Calculated properties

We ran PBE on a (10-11)-oriented surface of GST-124 (GeSb2Te4) (R-3m) (11.0-Å-thick slab) and found that its surface energy γ is 0.3 J/m^2.

When Cd substituting for Ga (site 3 of 5) in Ga5AlAs4Sb2 (P1) (1 in every 10 substituted) is calculated with WC (remark: doubtful: it includes the strain energy of another functional's geometry), the substitution energy E_sub is 0.9 eV.

When VTaTe4 (P2/m) is calculated with PBE+D3(BJ), the atomic volume is 25 Å³ per atom.

We ran r²SCAN on a (11-20)-oriented surface of NaNCO (R3m) (8.6-Å-thick slab) and found that its mean nearest-neighbour (NN) spacing is 1.487 Å, its separation of the film's two opposite outermost atomic planes is 7.315 Å and its shortest interatomic distance is 1.185 Å.

We ran HSE06@PBE on a (001)-oriented surface of β-GaAlO3 (22.2-Å-thick slab) and found that its ionization energy is 8.0 eV.

In the lab, MgZn2O3 (alloy, P63mc) shows a band gap of 3.99 eV (film, optical transmission). We ran PBE on a neutral native O interstitial in MgZn2O3 (P6_3mc) (36-atom supercell) and found that its calculated widest gap in the density of states around E_F is 1.460 eV and its calculated gap between the highest occupied and lowest unoccupied levels is 1.460 eV.

When a (11-20)-oriented surface of HfZr2S6 (P-3m1) (9.3-Å-thick slab) is calculated with LDA, the mean nearest-neighbour (NN) spacing is 2.468 Å, the separation of the film's two opposite outermost atomic planes is 8.577 Å and the shortest interatomic distance is 2.453 Å.

We ran PBE+D3(BJ) on Rb2CdICl3 (Immm) and found that its formation energy is -1.6 eV/atom.

When a (11-20)-oriented surface of ordered Ga0.5Al0.5P (P3m1) (5.8-Å-thick slab) is calculated with PBE+D3(BJ), the ionization energy is 5.7 eV.

We ran r²SCAN on Ta3NbO10 (Pm) and found that its average distance from Nb to its 5 nearest neighbors is 1.926 Å.

We ran PET-OMAD-S (machine-learned potential) on a (11-20)-oriented surface of ordered CdS0.6Se0.4 (R3m) (6.4-Å-thick slab) and found that its surface energy γ is 0.4 J/m^2.

We ran r²SCAN on a (110)-oriented surface of ordered Mg0.5Zn0.5O (P4/mmm) (8.5-Å-thick slab) and found that its mean nearest-neighbour (NN) spacing is 2.106 Å, its separation of the film's two opposite outermost atomic planes is 6.463 Å and its shortest interatomic distance is 2.090 Å.